Formula & Symmetry & Case & Theory & Remark & Result & lab value \\
\hline
intermetallic Cu3Co4Ni5 & Pmm2, no. 25 & - & PET-OMat-S (machine-learned potential) & without LO-TO splitting & maximum zone-center phonon frequency (no LO-TO splitting) 275 cm⁻¹ & - \\
intermetallic Ti5Al & Cmmm, no. 65 & (001) biaxial strain, ε = +0.8% & PET-MAD-S 1.6 (machine-learned potential) & - & volume per atom 17.0 Å³ per atom & - \\
intermetallic Fe3Co & Immm, no. 71 & (010) biaxial strain, ε = +4.5% & PBEsol & - & density of states N(E) averaged over approximately EF ± 0.2 eV 0.513 states/eV per atom; mean magnitude of the group velocity on the Fermi surface 4.481 10⁵ m/s; spin polarization P close to the Fermi level -21.14 %; highest spin magnetic moment among all atomic sites 2.710 μ_B; strain energy 47.96 meV atom⁻¹; average in-plane normal stress (+ tensile, − compressive) 14.03 GPa & - \\
intermetallic Pt3HgIn2 & P4/mmm, no. 123 & (001) biaxial strain, ε = +1.5% & r2SCAN & - & a 3.108 Å; unit cell dimension c 11.08 Å; mass density 15.76 g/cm^3; mean distance to the closest neighbouring atom 2.836 Å; shortest center-to-vertex distance in the Pt coordination polyhedron 2.800 Å; distance from Pt to its farthest first-shell neighbor 3.108 Å & - \\
AlRbSe2O8 & P-3m1, no. 164 & pressurized to 12 GPa & PBEsol & doubtful & directional harmonic mean hole mass ⟨1/mh*⟩⁻¹ 2.334 m₀ & - \\
W2Mo2NbCrC6 & Cm & -2.4% biaxial strain in the (001) plane & r2SCAN & - & volume per atom 9.9 Å³ per atom & - \\
Cs2KRuC6N6 & Fm-3m & - & SevenNet-0 (machine-learned potential) & - & minimum optical phonon frequency ω_min at the Γ point (imaginary modes negative) -72.52 cm⁻¹ & - \\
intermetallic Co9Cu5 & Amm2, no. 38 & - & SevenNet-0 (machine-learned potential) & - & volume per atom 11.2 Å³ per atom & - \\
Rb3K2LiBi2 & R-3m & - & r2SCAN & - & volume per atom 41.9 Å³ per atom & - \\
GaAs5Se6Te3 & P3m1, no. 156 & (0001) biaxial strain, ε = +1.5% & HSE06+D3(BJ) & - & computed Eg (direct) 0.757 eV & - \\
calcium niobium oxide (Ca2Nb2O7) & C2/m, no. 12 & (001) biaxial strain, ε = +2% & r2SCAN & - & directional harmonic mean hole mass ⟨1/mh*⟩⁻¹ 2.276 m₀; strain energy 4.324 meV atom⁻¹; average in-plane normal stress (+ tensile, − compressive) 2.213 GPa & - \\
3R-InSe & - & (10-10) biaxial strain, ε = -1.2% & r2SCAN+D3(BJ) & - & computed band gap 0.80 eV & unstrained InSe (γ, R3m): band gap 1.25 eV (single crystal, 298 K, PL peak energy, exfoliated multilayer flake about 20 nm thick, photoluminescence) \\
C8H6S2 & P21/c & +0.75% uniaxial strain along [001] & rVV10 & - & volume per atom 11.5 Å³ per atom & unstrained C8H6S2 (P21/c): volume 11.00 Å³/atom (100 K, diffraction) \\
SOCl2 & P21/c & at 1 GPa & rev-vdW-DF2 & - & computed band gap 3.33 eV & - \\
iridium germanide (IrGe) & P21/c, no. 14 & - & PBEsol & - & volume per atom 14.8 Å³ per atom & IrGe (Pnma): volume 15.37 Å³/atom (diffraction) \\
lead rhenium fluoride (PbReF6) & R-3, no. 148 & - & HSE06 & - & total magnetic moment per atom 0.38 μB/atom & - \\
NbSi7C8 & P3m1, no. 156 & - & PBEsol & - & density of states N(E) averaged over approximately EF ± 0.4 eV 0.128 states/eV per atom & - \\
Ti7Mo & P4/mmm & - & r2SCAN+SOC & - & computed band gap 0.00 eV & - \\
C6H14O5 & C2, no. 5 & pressurized to 3 GPa & HSE06+D3 & - & computed band gap 7.69 eV & - \\
MoPO5 & C2/c, no. 15 & pressurized to 2 GPa & r2SCAN & - & volume per atom 11.9 Å³ per atom & MoPO5 (Cc) at ambient pressure: volume 12.23 Å³/atom (300 K, diffraction) \\
lead niobium sulfide (PbNbS3) & Pm-3m, no. 221 & - & rMS-RPBEl & - & ΔEf -0.43 eV/atom & - \\
TiNi2Pd2Cu3 & P4mm & - & r2SCAN & - & density of states N(E) averaged over approximately EF ± 0.2 eV 0.285 states/eV per atom & - \\
intermetallic ZrIrCuIn & F-43m, no. 216 & - & vdW-DF-C09 & - & ΔEf -0.43 eV/atom & - \\
TiNbSn2As2 & P4mm & +4.5% biaxial strain in the (001) plane & r2SCAN & - & a 4.006 Å; unit cell dimension c 7.945 Å; mass density 6.876 g/cm^3; mean distance to the closest neighbouring atom 2.718 Å; shortest center-to-vertex distance in the Nb coordination polyhedron 2.693 Å; distance from Nb to its farthest first-shell neighbor 2.996 Å & - \\
NpRh2Ge2 & I4/mmm & +1% biaxial strain in the (110) plane & r2SCAN & - & total magnetic moment per atom 0.87 μB/atom & - \\
Bi2Se & P-3m1 & - & r2SCAN+D3(BJ) & - & a 4.332 Å; unit cell dimension c 17.54 Å; mass density 8.685 g/cm^3; mean distance to the closest neighbouring atom 2.973 Å; shortest center-to-vertex distance in the Se coordination polyhedron 2.899 Å; distance from Se to its farthest first-shell neighbor 3.088 Å & - \\
ScNbMnFe & P42/mmc & +4.5% biaxial strain in the (001) plane, other dimensions held & r2SCAN & - & total magnetic moment per atom 0.95 μB/atom & - \\
intermetallic FePtNi4 & C2/m, no. 12 & - & EAM (force field) & - & volume per atom 11.3 Å³ per atom & - \\
2H-CuYO2 & - & (10-10) biaxial strain, ε = +1.2% & HSE06 & - & electron effective mass m* 0.78 m₀ & - \\
K2CdH4 & I4/mmm & - & LAK & - & ΔEf -0.22 eV/atom & - \\
calcium aluminum sulfide (CaAl2S4) & I422, no. 97 & under uniaxial strain of +1.6% in the [100] direction & HSEsol & - & computed band gap 4.49 eV & unstrained CaAl2S4 (Fddd): band gap 4.83 eV (single crystal, 13 K, optical absorption) \\
Pb2AlTaO6 & P4/mmm & on the lattice of Pb2FeTaO6 & GW (G0W0 from HSE06) & - & computed Eg (direct) 3.408 eV; median optical transition energy 7.811 eV & - \\